compound  symmetry  case  functional  result  lab value
FeGa3O6  Cm  -  hybrid DFT (HSE06)  computed band gap 3.73 eV  Ga1.5Fe0.5O3 (alloy, C2/m): band gap = 2.78 eV (film, doped, optical transmission)
LiLa2AuO6  R-3  -  DFT (r2SCAN)  formation energy -2.29 eV per atom  -
Li3TaO4 (lithium orthotantalate)  P2/c  -  DFT (r2SCAN)  density 5.93 g/cm³; energy above competing phases -25 meV/atom; cohesive energy 5.72 eV/atom  -
YB9  P-3m1  no spin  DFT (r2SCAN)  formation energy -0.22 eV per atom  -
AuAlS2  R-3m  -  DD-r²SCANH with spin-orbit coupling  computed band gap 2.66 eV  -
SrIr2ZnIn2  P6/mmm  -  DFT (r2SCAN)  volume 20.4 Å³ per atom  -
K2AlF5 (potassium pentafluoroaluminate)  P4/mmm  -  hybrid DFT (HSE06)  formation energy -3.38 eV per atom  -
Ti3TlH3  Pm-3n  double counting: fixed, kelvin: 600  PBEsol+DMFT at 600 K with a fixed double counting, paramagnetic  paramagnet's gap by DMFT 0.0 eV; mass enhancement by DMFT 1.5; electronic heat capacity coefficient γ by DMFT, per formula unit 19.3 mJ/(mol K²); paramagnet's largest lasting local moment along one axis by DMFT 0.3 μB; largest instantaneous local moment along one axis by DMFT 1.65 μB  -
YNbO4 (yttrium niobate)  P2/c  -  PBEsol, Reuss's bound at 300 K  Reuss bulk modulus at 300 K by PBEsol 150.5 GPa  -
rh-indium(III) oxide  -  -  DFT-PBE  volume 13.2 Å³ per atom  volume = 12.61 Å³/atom (diffraction)
Pb5S2I6  C2/m  -  DFT-PBE  formation energy -0.61 eV per atom  -
Rb2CrF4  I4/mmm  -  r²SCAN+U  volume 17.2 Å³ per atom  -
L12 ZrRh3  -  -  DFT-PBE  density 10.73 g/cm³; energy above competing phases -150 meV/atom; cohesive energy 6.54 eV/atom; states at Fermi level 0.92 per eV per atom  -
Ba2CaWO6  Fm-3m  -  DFT (r2SCAN)  volume 14.8 Å³ per atom  Ba2CaWO6 (I4/m): volume = 14.76 Å³/atom (diffraction)
Lu2Co11Zn6  R-3m  -  DFT (r2SCAN)  formation energy -0.10 eV per atom  -
CsCo2Te2  Cmmm  double counting: fixed, kelvin: 600  PBEsol+DMFT at 600 K with a fixed double counting  magnetic ions' share of the states at the poorer edge of the gap by DMFT, taken as 0 if there is no gap or a wide band sets it 0.0 %; mean lasting moment of the Co atoms by DMFT 1.4 μB  -